| Crystal | Space group | Case | observed | Functional | Remark | Result |
|---|---|---|---|---|---|---|
| A15 Ta3Au | Pm-3n | +0.5% biaxial strain in the (001) plane | unstrained Ta3Au (A15, Pm-3n): band gap = 0 eV (a metal, no gap) | DFT-PBEsol | - | computed bandgap energy 0.00 eV |
| Zn2C | P6_3/mmc | on the lattice of Al2C | - | DFT-HSE06 | - | computed bandgap energy 0.00 eV |
| Rb2PdF6 | P-3m1 | - | Rb2PdF6 (Fm-3m): volume = 17.48 Å³/atom (diffraction) | vdW-DF2 | - | average volume per atom 17.2 Å³ per atom |
| Lu3ScC2F4 | Cm | - | - | DFT-r2SCAN | without LO-TO splitting | highest-frequency Γ mode without LO–TO splitting 637 1/cm |
| Pt2Cu | P6_3/mmc | - | - | DFT-r2SCAN | - | e-ph resistivity at 300 K (I ∥ ab) 5.845 μΩ cm; e-ph resistivity at 300 K (I ∥ c) 9.919 μΩ cm; electron-phonon mass enhancement parameter λ 0.300; electronic mean free path at T = 300 K 9.895 nm |
| Sn2Si3C4Ge | R3m | at 3 GPa | - | DFT-HSE06 | - | average volume per atom 14.1 Å³ per atom |
| PdPt3 | I4/mmm | on the lattice of PdCu3 | - | DFT-PBEsol | without LO-TO splitting | highest-frequency Γ mode without LO–TO splitting 325 1/cm |
| NbCo4Al5 | P4/mmm | - | - | DFT-r2SCAN | - | crystal density 6.255 g/cm^3; mean NN distance 2.486 Å; lattice parameter a 2.831 Å; unit cell dimension c 15.35 Å; avg. NN distance at the Co site (8 neighbors) 2.450 Å |
| Rb3AuI2 | Immm | - | - | HSE03 | - | m_e* 0.71 m0 |
| In2BiSbSe4Te2 | Cm | - | - | r2SCAN+D3(BJ) | - | lattice parameter a 21.00 Å; lattice constant b 4.087 Å; unit cell dimension c 7.075 Å; crystal density 6.571 g/cm^3; mean NN distance 2.832 Å; angle β between the conventional lattice vectors a and c 109.6 ° |
| PtNi2Si4 | R-3m | at 9 GPa | - | DFT-r2SCAN | - | minimum optical phonon frequency ω_min at the Γ point (imaginary modes negative) 80.28 1/cm |
| 2H-molybdenum(IV) telluride | - | +2% uniaxial strain along [11-20] | unstrained MoTe2 (2H, P63/mmc): band gap = 0.88 eV (300 K, infrared measurement at ambient conditions) | r2SCAN+rVV10 | - | computed bandgap energy 0.82 eV |
| BaSrCdB2O6 | Cm | - | - | BLYP | doubtful: it includes the strain energy of another functional's geometry | formation energy -2.58 eV per atom |
| AgLaF4 | P4/mmm | - | - | DFT (LDA) | - | c33 109.1 GPa; c44 15.04 GPa; Poisson's ratio (Hill) 0.375; longitudinal wave velocity of the polycrystalline aggregate 4.500 km/s; polycrystalline transverse sound velocity 2.010 km/s; elastic-constant Debye temperature T_D 274.6 K |
| NiSnF6 | R-3 | at 2.5 GPa | - | DFT-PBEsol | - | highest spin moment of any atom 1.683 Bohr magnetons |
| Pb2CaMoO6 | C2/m | - | - | SevenNet-0+D3(BJ) (machine-learned potential) | - | VRH shear modulus G 33.19 GPa; isotropic Young's modulus in the Voigt–Reuss–Hill (VRH) scheme 89.65 GPa; Poisson's ratio (Hill) 0.351; longitudinal wave velocity of the polycrystalline aggregate 4.407 km/s; polycrystalline transverse sound velocity 2.113 km/s; elastic-constant Debye temperature T_D 290.5 K |
| MnFe2Ga | Fm-3m | - | - | DFT-HSE06 | not the ground state; doubtful; without LO-TO splitting | highest-frequency Γ mode without LO–TO splitting 189 1/cm |
| AgSn2 | I4/mcm | - | - | PET-OMAD-S (machine-learned potential) | - | average volume per atom 22.8 Å³ per atom |
| SrNbNO2 | I4cm | +1% uniaxial strain along [110] | - | DFT-r2SCAN | - | average volume per atom 13.5 Å³ per atom |
| Zr2CSb | P6_3/mmc | - | - | LAK | - | mean density of states in a window of roughly ±0.2 eV centred on E_F 0.495 states/eV per atom |
| In2Se5S | P1 | -1% uniaxial strain along [001] | - | r2SCAN+D3(BJ) | - | longest In–X distance (X = first-shell neighbor) 2.652 Å; average transverse strain 0.278 % |
| ordered In0.5Ga0.5Se | P3m1 | +4.5% shear strain between [11-20] and [0001] | - | rVV10 | without LO-TO splitting | highest-frequency Γ mode without LO–TO splitting 249 1/cm |
| Hf4MoPd | P4/mmm | - | - | MACE-MPA-0 (machine-learned potential) | - | c44 48.73 GPa; Poisson's ratio (Hill) 0.358; longitudinal wave velocity of the polycrystalline aggregate 3.816 km/s; polycrystalline transverse sound velocity 1.792 km/s; elastic-constant Debye temperature T_D 222.5 K |
| TaZnGa2 | P4/mmm | - | - | DFT-HSE06 | doubtful: it includes the strain energy of another functional's geometry | formation energy -0.10 eV per atom |